Q: What does DFT-r2SCAN give for Ga₃O₂ in P3̄m1, no. 164?
A: The energy of formation is -1.27 eV per atom.

Task: estimate the r2SCAN+D3 result for MgSiO₂(OH)₂ in Pm, no. 6.
Answer: energy of formation -2.17 eV per atom

Q: What does r2SCAN+rVV10 give for CuVN₂ in I4̄2d, no. 122?
A: The energy of formation is -0.59 eV per atom.

Task: estimate the DFT-r2SCAN result for Ti₈Mo₃Rh₅ in Pm3̄m, no. 221.
Answer: energy of formation -0.67 eV per atom

Task: estimate the DFT-r2SCAN result for SiAs in P-3m1.
Answer: energy of formation -0.10 eV per atom

Q: What does DFT-r2SCAN give for W₄NiSi₃ in I4/mcm, no. 140?
A: The energy of formation is -0.21 eV per atom.

Q: What does DFT-r2SCAN give for MgMnFe₂As₂ in P4mm, no. 99?
A: The energy of formation is -0.35 eV per atom.

Task: estimate the r2SCAN+rVV10 result for Cs₄Sn₃Br₁₂ in P4/m, no. 83.
Answer: energy of formation -1.37 eV per atom

Q: What does r2SCAN+rVV10 give for Ga(OH)F₂ in C2/c, no. 15?
A: The energy of formation is -2.29 eV per atom.

When SiC (cubic, F-43m) is measured, the formation enthalpy is -66.9 kJ/mol (298 K).
Q: What does DFT-r2SCAN give for B1 silicon carbide?
A: The energy of formation is 0.53 eV per atom.

Task: estimate the vdW-DF-cx result for RbRhSnBr6 in R3.
Answer: energy of formation -0.85 eV per atom

Q: What does DFT-r2SCAN give for Ba₃Mo₂O₅I₂ in I4/mmm, no. 139?
A: The energy of formation is -2.23 eV per atom.

Task: estimate the DFT-HSE06 result for CsBe2F5 in P31m.
Answer: energy of formation -3.33 eV per atom

Q: What does DFT-PBEsol give for YAuGe in P6₃mc, no. 186?
A: The energy of formation is -0.91 eV per atom.

Task: estimate the DFT-r2SCAN result for tungsten dinitride in P6̄m2, no. 187.
Answer: energy of formation -0.36 eV per atom

Task: estimate the r2SCAN+U result for CsCo₂O₄ in I4/mmm, no. 139.
Answer: energy of formation -1.10 eV per atom

When LaCoO3 (R-3c) is measured, the formation enthalpy is -1232 kJ/mol (powder, 298.15 K, acid solution calorimetry).
Task: estimate the DFT-r2SCAN result for lanthanum cobaltite in P1̄, no. 2.
Answer: energy of formation -2.56 eV per atom

Task: estimate the DFT-r2SCAN result for thallium monotelluride in I4/mcm, no. 140.
Answer: energy of formation -0.27 eV per atom

Q: What does DFT-r2SCAN give for RuPdP in P4/nmm?
A: The energy of formation is -0.58 eV per atom.

Q: What does r2SCAN+rVV10 give for KCuO in I4/mmm, no. 139?
A: The energy of formation is -1.10 eV per atom.

Task: estimate the DFT-r2SCAN result for Mn₃Fe₈AlS₁₆ in P2/m, no. 10.
Answer: energy of formation -0.73 eV per atom

Q: What does DFT-PBEsol give for Sm₂Mg₅Ni₂Cd in C2/m, no. 12?
A: The energy of formation is -0.20 eV per atom.

Q: What does DFT-HSE06 give for HfO(OH)Cl in C2/m?
A: The energy of formation is -2.45 eV per atom.

Q: What does DFT-PBEsol give for CsTl₄BrF₄ in P2/m, no. 10?
A: The energy of formation is -1.61 eV per atom.